Computed values

| compound | symmetry | theory | remark | result | measured |
|---|---|---|---|---|---|
| L12 NiFe<sub>3</sub> | - | SevenNet-0 (machine-learned potential) | - | G<sub>Hill</sub> 34.45 GPa; modulus of elasticity (Hill average) 96.86 GPa; elastic stiffness constant C<sub>11</sub> 175.0 GPa; elastic stiffness constant C<sub>12</sub> 169.2 GPa; elastic stiffness constant C<sub>44</sub> 101.2 GPa; Poisson's ratio (Hill) 0.406 | - |
| Ni<sub>3</sub>Co<sub>3</sub>FePt | P4mm | PET-OMat-S (machine-learned potential) | - | G<sub>Hill</sub> 84.55 GPa; modulus of elasticity (Hill average) 220.3 GPa; elastic stiffness constant C<sub>11</sub> 251.7 GPa; elastic stiffness constant C<sub>12</sub> 164.6 GPa; elastic stiffness constant C<sub>13</sub> 147.6 GPa; elastic stiffness constant C<sub>33</sub> 256.4 GPa | - |
| ordered MgS<sub>0.5</sub>Se<sub>0.5</sub> | R3m | DFT-PBEsol | - | G<sub>Hill</sub> 16.56 GPa; modulus of elasticity (Hill average) 44.98 GPa; elastic stiffness constant C<sub>11</sub> 80.86 GPa; elastic stiffness constant C<sub>12</sub> 41.25 GPa; elastic stiffness constant C<sub>13</sub> 35.86 GPa | - |
| wurtzite InN | P63mc | DFT-r2SCAN | - | G<sub>Hill</sub> 56.53 GPa; modulus of elasticity (Hill average) 149.4 GPa; elastic stiffness constant C<sub>11</sub> 224.4 GPa; elastic stiffness constant C<sub>12</sub> 111.4 GPa; elastic stiffness constant C<sub>13</sub> 90.55 GPa; elastic stiffness constant C<sub>33</sub> 224.2 GPa | C12 104 GPa (298 K); InN (P63mc): C11 225 GPa (film, grazing-incidence inelastic x-ray scattering), C13 108 GPa (film, grazing-incidence inelastic x-ray scattering), C33 265 GPa (film, grazing-incidence inelastic x-ray scattering) |
| L12 Pd3Fe | Pm-3m | EAM (force field) | - | G<sub>Hill</sub> 58.64 GPa; modulus of elasticity (Hill average) 160.0 GPa; elastic stiffness constant C<sub>11</sub> 242.2 GPa; elastic stiffness constant C<sub>12</sub> 174.0 GPa; elastic stiffness constant C<sub>44</sub> 84.30 GPa; Poisson's ratio (Hill) 0.364 | C11 206 GPa (L12 ordered (Cu3Au type), 80 K), C44 90 GPa (L12 ordered (Cu3Au type), 80 K) |
| ordered PdGe<sub>0.5</sub>Si<sub>0.5</sub> | P2<sub>1</sub> | SevenNet-l3i5 (machine-learned potential) | doubtful: it relaxed to a cell whose proportions differ from the given one's by over 8% | G<sub>Hill</sub> 17.26 GPa; modulus of elasticity (Hill average) 49.70 GPa; Poisson's ratio (Hill) 0.440; polycrystalline P-wave velocity 4.348 km s⁻¹; transverse acoustic velocity v<sub>T</sub> in polycrystalline form 1.423 km s⁻¹; θ<sub>D</sub> from the mean sound velocity 194.3 K | - |
| 2H-Si<sub>0.5</sub>Ge<sub>0.5</sub> | - | GFN1-xTB (tight binding) | - | G<sub>Hill</sub> 38.04 GPa; modulus of elasticity (Hill average) 97.74 GPa; total-energy difference E − E_P3m1 23.59 meV/atom; Poisson's ratio (Hill) 0.285; theoretical Vickers hardness (H<sub>v</sub>, empirical model) 5.744 GPa | - |
| ordered In<sub>0.4</sub>Al<sub>0.6</sub>Bi | R3m | PET-OMat-S (machine-learned potential) | - | G<sub>Hill</sub> 16.62 GPa; modulus of elasticity (Hill average) 42.81 GPa; Poisson's ratio (Hill) 0.288; polycrystalline P-wave velocity 2.997 km s⁻¹; transverse acoustic velocity v<sub>T</sub> in polycrystalline form 1.635 km s⁻¹; θ<sub>D</sub> from the mean sound velocity 164.1 K | - |